{"compound": "beta-LaSc3B4O12", "space_group": "R32", "system": "Ge substituting for B (site 1 of 2), 25% Ge", "method": "HSE", "calculated widest gap near the Fermi level [eV]": 2.735, "calculated gap between filled and empty levels [eV]": 2.060, "net spin moment of the cell [μB]": 1, "largest spin moment on one atom [μB]": 0.350}
{"compound": "Y3TaO7", "space_group": "Cmcm", "method": "HSE06@PBE", "calculated widest gap near the Fermi level [eV]": 5.419, "calculated gap between filled and empty levels [eV]": 5.419}
{"compound": "Ag₅HgSbO₆", "space_group": "P3̄1c", "system": "neutral vacant Ag site (VAg) (3-fold site), 26-atom cell", "method": "r2SCAN+rVV10", "remark": "doubtful: the moment doesn't fit the electron count, so bands are partly filled on this k-mesh", "calculated widest gap near the Fermi level [eV]": 0.242, "calculated gap between filled and empty levels [eV]": 0.000}
{"compound": "ZnO", "space_group": "F-43m", "method": "r2SCAN+D4", "calculated widest gap near the Fermi level [eV]": 1.121, "calculated gap between filled and empty levels [eV]": 1.121, "measured": "band gap = 3.27 eV (zinc blende)"}
{"compound": "MgZn₂S₃", "space_group": "P3m1", "system": "Ga on the Zn site (GaZn) (site 1 of 2), under +1% of biaxial strain in the (0001) plane ({111} on the underlying cubic axes), 1 in 8", "method": "LDA", "calculated widest gap near the Fermi level [eV]": 1.827, "calculated gap between filled and empty levels [eV]": 0.000}
{"compound": "molybdenite (MoS₂)", "space_group": "P6₃/mmc", "system": "Nb on the Mo site (NbMo), under +1.5% of biaxial strain in the (0001) plane, 1 in 8", "method": "vdW-DF2", "remark": "doubtful: it relaxed to a cell whose proportions differ from the given one's by over 8%", "calculated widest gap near the Fermi level [eV]": 0.990, "calculated gap between filled and empty levels [eV]": 0.000}
{"compound": "HfZrSi2O8", "space_group": "I-4m2", "method": "LDA", "calculated widest gap near the Fermi level [eV]": 4.376, "calculated gap between filled and empty levels [eV]": 4.376}
{"compound": "Bi2Sb2STe5", "space_group": "Pm", "system": "As substituting for S, 1 in 4", "method": "r2SCAN+D3(BJ)", "calculated widest gap near the Fermi level [eV]": 0.588, "calculated gap between filled and empty levels [eV]": 0.000}
{"compound": "WMoSe₄", "space_group": "P6̄m2", "system": "neutral vacant Se site (VSe) (next to 3 W), 24-atom cell", "method": "PBE0", "calculated widest gap near the Fermi level [eV]": 1.799, "calculated gap between filled and empty levels [eV]": 1.799, "measured": "Mo0.5W0.5Se2 (monolayer, P63/mmc): optical gap = 1.65 eV (monolayer, 12 K, photoluminescence)"}
{"compound": "Ba₂HfZrO₆", "space_group": "P4/mmm", "system": "F on the O site (FO) (next to 1 Hf and 1 Zr), 16.7% F", "method": "r²SCAN", "remark": "doubtful: the moment doesn't fit the electron count, so bands are partly filled on this k-mesh", "calculated widest gap near the Fermi level [eV]": 3.770, "calculated gap between filled and empty levels [eV]": 0.000}
{"compound": "SnF₄", "space_group": "I4/mmm", "system": "O on the F site (OF) (1-fold site), under +0.8% of biaxial strain in the (001) plane, 25% O", "method": "rev-vdW-DF2", "calculated widest gap near the Fermi level [eV]": 1.502, "calculated gap between filled and empty levels [eV]": 0.000}
{"compound": "Ga5As4Sb", "space_group": "Cm", "method": "HSEsol", "calculated widest gap near the Fermi level [eV]": 0.949, "calculated gap between filled and empty levels [eV]": 0.949}
{"compound": "InAl₃O₆", "space_group": "R3", "system": "Sn on the In site (SnIn), 1 in 4", "method": "LDA", "remark": "doubtful: the moment doesn't fit the electron count, so bands are partly filled on this k-mesh", "calculated widest gap near the Fermi level [eV]": 2.829, "calculated gap between filled and empty levels [eV]": 0.000}
{"compound": "Ga₂Al₅As₇", "space_group": "P1", "method": "HSE", "calculated widest gap near the Fermi level [eV]": 2.171, "calculated gap between filled and empty levels [eV]": 2.171}
{"compound": "ZrTiO₄", "space_group": "Pmc2₁", "system": "P on the O site (PO) (next to 2 Zr), 12.5% P", "method": "LDA", "remark": "doubtful", "calculated widest gap near the Fermi level [eV]": 0.355, "measured": "undoped ZrTiO4 (alloy, Pbcn): band gap = 3.65 eV (diffuse reflectance at room temperature)"}
{"compound": "InAl₃As₄", "space_group": "P4̄3m", "method": "GGA-PBE", "calculated widest gap near the Fermi level [eV]": 1.148, "calculated gap between filled and empty levels [eV]": 1.148}
{"compound": "CrSiTe₃", "space_group": "R3̄", "method": "LDA", "calculated widest gap near the Fermi level [eV]": 0.418, "calculated gap between filled and empty levels [eV]": 0.418, "measured": "band gap = 0.4 eV (layered rhombohedral R-3, single crystal, 300 K, UV-visible absorption)"}
{"compound": "Mg3Zn3S2Se4", "space_group": "P-4m2", "system": "Fe substituting for Zn (next to 2 S and 2 Se), 16.7% Fe", "method": "HSEsol", "remark": "doubtful", "calculated widest gap near the Fermi level [eV]": 2.228}
{"compound": "MgTa₂O₆", "space_group": "Pmn2₁", "method": "r²SCAN", "calculated widest gap near the Fermi level [eV]": 3.633, "calculated gap between filled and empty levels [eV]": 3.633, "measured": "MgTa2O6 (P42/mnm): optical gap = 4.28 eV (at an unstated temperature, from the absorption edge in transmission, on a single crystal)"}
{"compound": "GeSi5N8", "space_group": "I-4", "system": "neutral Si vacancy (site 1 of 2), 28-atom cell", "method": "HSE", "calculated widest gap near the Fermi level [eV]": 2.682, "calculated gap between filled and empty levels [eV]": 1.472, "net spin moment of the cell [μB]": 4, "largest spin moment on one atom [μB]": 0.553}
{"compound": "CdZn5O6", "space_group": "P3m1", "system": "Cu substituting for Zn (site 1 of 5), 1 in 15", "method": "HSE", "calculated widest gap near the Fermi level [eV]": 1.194, "calculated gap between filled and empty levels [eV]": 0.000, "net spin moment of the cell [μB]": 1, "largest spin moment on one atom [μB]": 0.640}
{"compound": "NaLaO₂", "space_group": "I4₁/amd", "system": "Mg on the Na site (MgNa), 1 in 8", "method": "B3LYP", "calculated widest gap near the Fermi level [eV]": 3.338, "calculated gap between filled and empty levels [eV]": 0.000}
{"compound": "YScInN3", "space_group": "P3m1", "system": "neutral Sc vacancy, 24-atom cell", "method": "HSE", "calculated widest gap near the Fermi level [eV]": 1.280, "calculated gap between filled and empty levels [eV]": 0.000, "net spin moment of the cell [μB]": 2.999, "largest spin moment on one atom [μB]": 0.380}
{"compound": "W4SeTe7", "space_group": "Pm", "system": "neutral Se-on-Te antisite (site 2 of 7), 24-atom cell", "method": "rVV10", "calculated widest gap near the Fermi level [eV]": 0.689, "calculated gap between filled and empty levels [eV]": 0.689}